{"formula": "Mn2HgCdS4", "sg": "P3m1", "xc": "GGA-PBEsol", "remark": "not the ground state", "theoretical bandgap [eV]": 0.0}
{"formula": "Si2C3", "sg": "I-4m2", "case": "[001] axis strained uniaxially by +1.2%", "xc": "HSE", "theoretical bandgap [eV]": 2.0}
{"formula": "ordered Sn0.5Si0.5O2", "sg": "Pnc2", "xc": "HSE06@PBE", "theoretical bandgap [eV]": 4.3}
{"formula": "theta-alumina", "case": "(001) biaxial strain, ε = -2%", "xc": "PBE+D3", "theoretical bandgap [eV]": 4.8, "observed": "unstrained Al2O3 (θ, C2/m): band gap = 7.4 eV"}
{"formula": "ZrLi2TeO6", "sg": "R3", "xc": "HSE06@PBE", "theoretical bandgap [eV]": 5.0, "observed": "band gap = 4.06 eV"}
{"formula": "Zn5S2Se2Te", "sg": "I-4m2", "case": "+1% uniaxial strain along [001]", "xc": "PBEsol0", "theoretical bandgap [eV]": 2.7}
{"formula": "ZnCd3SSe3", "sg": "Pm", "case": "(001) biaxial strain, ε = +0.8%", "xc": "revPBE", "theoretical bandgap [eV]": 0.7}
{"formula": "LaMnSi2", "sg": "Cmcm", "case": "+1.2% biaxial strain in the (100) plane", "xc": "RPBE", "theoretical bandgap [eV]": 0.0}
{"formula": "wurtzite beryllium telluride", "xc": "GW (G₀W₀@PBE)", "theoretical bandgap [eV]": 3.1, "observed": "BeTe (zinc blende, F-43m): band gap = 2.8 eV (300 K, indirect, optical reflection)"}
{"formula": "ordered ZnS0.5Te0.5", "sg": "P3m1", "xc": "GGA-PBE", "theoretical bandgap [eV]": 0.3, "observed": "ZnS0.5Te0.5 (alloy): band gap = 2.36 eV"}
{"formula": "Mo2Se3Te", "sg": "P3m1", "case": "-2.25% biaxial strain in the (0001) plane", "xc": "GW (G₀W₀@PBE)", "theoretical bandgap [eV]": 1.1, "observed": "Mo2Se3Te (alloy, P63/mmc): optical gap = 1.42 eV (1 layer, photoluminescence peak)"}
{"formula": "zinc-blende gallium arsenide", "case": "[110] axis strained uniaxially by +4.5%", "xc": "r2SCAN+rVV10", "theoretical bandgap [eV]": 0.6, "observed": "unstrained GaAs (F-43m): band gap = 1.42 eV (300 K, bulk)"}
{"formula": "rubidium telluride", "sg": "Fm-3m", "case": "at the lattice parameters of Rb2Se", "xc": "r²SCAN", "theoretical bandgap [eV]": 2.6, "observed": "unstrained Rb2Te (phase not stated): band gap = 3.3 eV"}
{"formula": "Pb2SrBaO6", "sg": "Cmmm", "xc": "r²SCAN", "theoretical bandgap [eV]": 0.3}
{"formula": "AlGaAsSb", "sg": "R3m", "case": "applied [0001]–[1-100] shear of +6.75%", "xc": "GGA-PBEsol", "theoretical bandgap [eV]": 0.0}
{"formula": "carbon", "sg": "Fd-3m", "case": "[110] axis strained uniaxially by -1.5%", "xc": "GW (G₀W₀@PBE)", "theoretical bandgap [eV]": 5.3, "observed": "C (diamond, Fd-3m): band gap = 5.45 eV (undoped)"}